Simulation summary

With PBEsol+D3(BJ), we obtain for Mg2HgZn2O5 [R3m] (at 12 GPa) a cell volume per atom of 12 Å3/atom. With r2SCAN, we obtain for Sc2ZrPdPt2 [C2/c] (+1% biaxial strain in the (001) plane) a cell volume per atom of 19 Å3/atom. With HSE12, we obtain for Al₂Fe₃Si [P4/mmm] (remark: doubtful) a cell volume per atom of 12 Å3/atom. With PBEsol, we obtain for Nb4Co [I4/m] a cell volume per atom of 16 Å3/atom. Calculations on orthorhombic tin monosulfide [Pnma] with HISS yield a cell volume per atom of 25 Å3/atom. Experiment gives it a volume of 24.54 Å³/atom (diffraction). Calculations on Pt₅Co [P-62m] with EAM (force field) yield a cell volume per atom of 14 Å3/atom. Calculations on zirconium disulfide [P6₃mc] (+3.6% uniaxial strain along [0001]) with r2SCAN+D3(BJ) yield a cell volume per atom of 24 Å3/atom. Calculations on AlLu₃O [Pm-3m] with HSE06 yield a cell volume per atom of 20 Å3/atom. Calculations on ZnNi₆W [P4/mmm] (+2% biaxial strain in the (001) plane) with PET-OMat-S (machine-learned potential) yield a cell volume per atom of 12 Å3/atom. With Stillinger-Weber (force field), we obtain for cadmoselite (cadmium selenide) (-1% biaxial strain in the (10-10) plane) a cell volume per atom of 27 Å3/atom. As measured, unstrained CdSe (P63mc) has a volume of 28.05 Å³/atom (diffraction). Calculations on SrMgAu2Si2 [P-3m1] with HSEsol yield a cell volume per atom of 20 Å3/atom. Calculations on AlTlZnSe₃Te [P1] (-1% biaxial strain in the (001) plane) with r2SCAN yield a cell volume per atom of 28 Å3/atom.